Benchmark for RbCoC4O4 (C2/c)

Volume: calculated: r2SCAN meta-GGA 19.05 Å³/atom | lab: 19.09 Å³/atom (diffraction)